Computed values

B6ReTi3 (space group No. 38) / PBEsol, quasi-harmonic to first order / average linear thermal expansion coefficient at room temperature (PBEsol) 5.7 ppm/°C / average linear thermal expansion coefficient from 300 to 1000 K calculated with PBEsol 7.5 ppm/°C / thermodynamic Gruneisen parameter γth from PBEsol at room temperature 1.60
CoPW (space group No. 129) / DFT-r2SCAN / density 12.51 g/cc / energy relative to the most stable decomposition products 90 meV atom⁻¹ / E_coh 5.64 eV/atom / N(EF) 0.47 per eV per atom
GaMgY (space group No. 189) / DFT-r2SCAN / volume 22.5 Å3/atom [measured: volume 22.47 Å³/atom (293 K, diffraction)]
Os3TcZr4 (space group No. 123) / DFT-r2SCAN / volume 17.6 Å3/atom
Sr6Pb2TeBr14 (space group Cm) / HSE06+D3 / volume 29.9 Å3/atom
AsPSe3 (space group No. 143), gap: HSE06, wavelength: 589, thickness: 50 / r2SCAN with independent particles and HSE06's gap, where absorption reaches 1 per μm (remark: by direct transitions alone, 0.10 eV above the indirect gap) / photon energy at which the absorption coefficient reaches 1 μm⁻¹ 1.53 eV
VO2(ClO2) (space group P21) / r2SCAN+rVV10 (remark: without LO-TO splitting) / highest phonon wavenumber at q = 0 (without LO–TO splitting) 959 cm-1
AlF4Na (space group No. 63) / r2SCAN, of the electrons alone, at long wavelengths / refractive index (RI) 1.356 / birefringence magnitude 0.011
Ti2O (space group Pnnm) / DFT-r2SCAN / density 5.14 g/cc / energy relative to the most stable decomposition products 12 meV atom⁻¹ / E_coh 6.04 eV/atom / N(EF) 0.29 per eV per atom [measured: Ti2O (hexagonal, P-3m1): density 5 g/cm³ (X-ray density)]
tetragonal CuI / DFT-HSE06 / calculated smallest direct band-gap energy Eg,dir 2.91 eV [measured: CuI (sphalerite, F-43m): band gap 2.95 eV (298 K, direct)]
K7Nb6O21Sb (space group No. 166), spin polarisation off / DFT-r2SCAN / density 4.81 g/cc / E_coh 5.68 eV/atom
F3NaRa (space group No. 221) / r2SCAN+rVV10 / density 6.67 g/cc / energy relative to the most stable decomposition products 31 meV atom⁻¹ / E_coh 4.72 eV/atom
PbSb2Th3 (space group No. 164) / anisotropic Eliashberg theory in PBEsol / anisotropic Eliashberg Tc 0.0 K
AsCu4KS4 (space group No. 4) / HSE06 with spin-orbit coupling / uniaxial spin fraction at the CB edge (HSE06) 60 % / conduction-band-edge spin splitting calculated with HSE06 3 meV / HSE06 band gap including spin-orbit coupling 2.23 eV / proportion of spin along one axis at the top of the valence band (HSE06 functional) 100 % / spin splitting at the top of the valence band with the HSE06 hybrid functional 27 meV / Rashba spin-orbit coupling parameter at the bottom of the conduction band in HSE06 0.08 eV Å
RbBO2 (space group Fd-3m) / LDA, of the electrons alone / refractive index (RI) 1.853 / birefringence magnitude 0.000
CaGeSr (space group No. 62) / DFT-r2SCAN / density 3.63 g/cc / energy relative to the most stable decomposition products -32 meV atom⁻¹ / E_coh 3.31 eV/atom
Be2CuInTe4 (space group No. 82) / DFT-r2SCAN / magnetization M 0.00 Bohr magnetons per atom
NY2 (space group No. 166) / DFT-r2SCAN / ΔHf -1.23 eV/atom
CdGeO3 (space group No. 15) / DFT-HSE06 / calculated Eg 3.31 eV
O6PtRh2Sr (space group No. 63) / DFT-r2SCAN / density 6.92 g/cc / energy relative to the most stable decomposition products 27 meV atom⁻¹ / E_coh 4.88 eV/atom
Al2S4Sr (space group No. 97), temperature: 300, mass of: Sr, mass: 137.3 / Boltzmann equation in r2SCAN, with Sr's mass set to 137.3 / Tr(κph)/3 at room temperature from the phonon Boltzmann equation at the r2SCAN level, with one atomic species assigned a different mass 3.64 W m⁻¹ K⁻¹ / largest principal value of the r2SCAN BTE lattice thermal conductivity tensor at room temperature with the mass of one element artificially altered 7.56 W m⁻¹ K⁻¹ / lattice thermal conductivity along the least conductive direction at room temperature (BTE, r2SCAN, one element's atomic mass modified) 1.68 W m⁻¹ K⁻¹ / r2SCAN-BTE phonon thermal conductivity anisotropy factor (highest/lowest direction) at room temperature after changing the atomic mass of one element 4.51 / mean phonon thermal conductivity of the isotopically pure crystal at room temperature from the Boltzmann transport equation in r2SCAN, with the mass of one element altered 3.67 W m⁻¹ K⁻¹ / average frequency-normalised phonon broadening at room temperature from Boltzmann transport in r2SCAN with a modified mass for one element 2.0 %
BaAl2TeSe6 (space group P1) / DFT-PBE / calculated Eg 1.09 eV
CsRbHfO3 (space group Cmcm) / r2SCAN+rVV10 / ΔHf -2.73 eV/atom
Br2S2 (space group No. 41) / DD-RSH-CAM with spin-orbit coupling / calculated Eg 3.69 eV
B4CdTi3 (space group No. 166) / DFT-r2SCAN / ΔHf -0.84 eV/atom
BaK3SbTe (space group No. 51) / r2SCAN+rVV10 / volume 37.5 Å3/atom
Be2Os (space group No. 139) / DFT-r2SCAN / ΔHf -0.10 eV/atom
BaRh2Si2 (space group I4/mmm) / DFT-r2SCAN / volume 20.6 Å3/atom
N3Na (space group No. 194) / DFT-HSE06 / calculated smallest direct band-gap energy Eg,dir 5.53 eV
LiBaP (space group P-6m2) / r2SCAN+rVV10 (remark: without LO-TO splitting) / highest phonon wavenumber at q = 0 (without LO–TO splitting) 380 cm-1
WC-type CMo / DFT (LDA) / reflectivity at 58.4 nm (TDDFT) 33.5 % / reflectivity at 30.4 nm (TDDFT) 2.06 % / TDDFT absorption depth at 58.4 nm 5.1 nm / TDDFT absorption depth at 30.4 nm 8.5 nm
AgNbMoO6 (space group Cm) / DFT-r2SCAN / calculated Kane energy at the minimum direct band gap 0.05 eV